| crystal | symmetry | case | theory | remark | result | observed |
|---|---|---|---|---|---|---|
| tetragonal NaYTe₄ | P4/nbm | - | r2SCAN+rVV10 | - | volume 30.5 Å³ per atom | - |
| rhombohedral Ba₃NiO₄ (0001) | R-3c | - | r2SCAN | with the H2O split | adsorption energy of H2O on a metal or metalloid ion -2.60 eV | - |
| zinc-blende AlP | - | - | GW (G₀W₀@r2SCAN) | - | calculated band gap 2.65 eV | band gap 2.45 eV (300 K, indirect absorption edge) |
| Pd3Te2 | Cmcm | (110) surface | r2SCAN | - | surface energy 0.50 J/m² | - |
| cubic Mo₃Co₂N (110) | P4₁32 | - | RPBE | - | adsorption energy of whole CO in RPBE -1.97 eV | - |
| monoclinic Bi₁₁SnF₃₆ | C2 | - | r2SCAN0 | the magnetic order is undecided | largest atomic moment 0.17 μB; magnetisation 0.02 T | - |
| tetragonal NaLi₂PS₄ | I-42m | - | r2SCAN | - | energy of formation -1.09 eV per atom | - |
| hexagonal LaCuIn (11-21) | P-62m | - | r2SCAN | - | surface energy 0.98 J/m² | - |